Calculated properties

We ran r2SCAN on CdSc₂S₄ thiospinel and found that its bulk modulus is 77 GPa.
Measurements on ThGe (Fm-3m) find a volume of 27.45 Å³/atom (diffraction). We ran r2SCAN on ThGe (thorium germanide) (No. 194) and found that its volume is 27.9 Å³ per atom.
We ran band alignment in G0W0 (on r2SCAN's bands) on the (12-2) surface of InGa3(BO3)4 (P21/c) and found that its ionisation energy by G0W0 is 9.90 eV and its electron affinity by G0W0 at the most stable face is 3.05 eV.
We ran r2SCAN on HfTaNbC₃ (hafnium tantalum niobium carbide) (No. 156) and found that its shear modulus is 219 GPa and its Young's modulus is 528 GPa.
We ran r2SCAN+rVV10 on SbTeSe (No. 12) and found that its density is 5.93 g/cm³, its energy above competing phases is 50 meV/atom and its cohesive energy is 2.80 eV/atom.
We ran PBEsol on ZrGeSi (No. 63) and found that its bulk modulus is 129 GPa.
When CsRb3MgF6 (R-3c) is calculated with r2SCAN, the energy of formation is -3.14 eV per atom.
We ran r2SCAN on the (1 0 2̄) surface of GdTa₃O₉ (gadolinium tantalum oxide) (No. 11) and found that its surface energy is 0.89 J/m².
We ran r2SCAN on Fe₃GeSi₃ (No. 51) and found that its energy of formation is -0.15 eV per atom.
We ran r2SCAN+rVV10 on CdSe₂ (cadmium selenide) (No. 113) and found that its net moment is 0.00 μB per atom.
When MgZr₄Al₃C₅Bi₂ (No. 187) is calculated with r2SCAN, the net moment is 0.00 μB per atom.
We ran r2SCAN+rVV10 on Cs₃Ga₁₃As₁₀ (cesium gallium arsenide) (No. 148) and found that its density is 5.42 g/cm³, its energy above competing phases is 28 meV/atom and its cohesive energy is 3.20 eV/atom.